Simulation summary

[r2SCAN] ScZnO₂ (P3m1, no. 156): volume = 12.4 Å³/atom
[SCAN] Cu₂BaO₄ (Cmmm, no. 65): volume = 15.5 Å³/atom
[r2SCAN] Co6B (Cmcm): volume = 10.1 Å³/atom
[r2SCAN+rVV10] ZnInTe (Pc): volume = 27.8 Å³/atom
[r2SCAN+rVV10] Ga₃P₄ (C2, no. 5): volume = 20.0 Å³/atom
[r2SCAN+rVV10] Sc2SnS4 (P2/m): volume = 22.7 Å³/atom
[r2SCAN] Fe₂BaGeSe₆ (P1, no. 1): volume = 26.5 Å³/atom
[r2SCAN] HfCuY₂O₆ (P2₁/c, no. 14): volume = 12.1 Å³/atom
[r2SCAN+U+rVV10] Mo₄SeF₁₆ (P1̄, no. 2): volume = 14.3 Å³/atom
[r2SCAN] WZnN₂ (R3m, no. 160): volume = 10.5 Å³/atom
[r2SCAN] Ga₄Fe₅Cd₃S₁₆ (P1, no. 1): volume = 22.2 Å³/atom
[r2SCAN+rVV10] Ag₂SbXeF₁₁ (C2/c, no. 15): volume = 15.3 Å³/atom
[r2SCAN+rVV10] Ti₃ScSb₄ (P6₃/mmc, no. 194): volume = 22.7 Å³/atom
[r2SCAN] BiIr₂Sc₅ (I4/mcm, no. 140): volume = 21.6 Å³/atom
[r2SCAN] KCs₅AsI₃ (P3m1, no. 156): volume = 62.5 Å³/atom
[r2SCAN] VCo₂O₆ (P3̄1m, no. 162): volume = 8.7 Å³/atom
[r2SCAN+rVV10] LaZnSiSb (P21): volume = 24.1 Å³/atom
[r2SCAN] PbSr₂ (Pnma, no. 62): volume = 39.1 Å³/atom; vs measured: volume = 38.47 Å³/atom (diffraction)
[r2SCAN+rVV10] InPd₃As₃ (Pc, no. 7): volume = 17.8 Å³/atom
[r2SCAN+rVV10] W4Sb2Se11 (P1): volume = 25.4 Å³/atom
[r2SCAN] Nb₂Ba₂O₅ (Cmcm, no. 63): volume = 15.1 Å³/atom
[r2SCAN] La21Mn8Sn7C12 (Fm-3m): volume = 24.0 Å³/atom; vs measured: volume = 24.45 Å³/atom (295 K, diffraction)
[r2SCAN+rVV10] MoAgPO₄F₂ (P1̄, no. 2): volume = 13.4 Å³/atom
[r2SCAN] MoCrLaN₄ (Imm2, no. 44): volume = 12.3 Å³/atom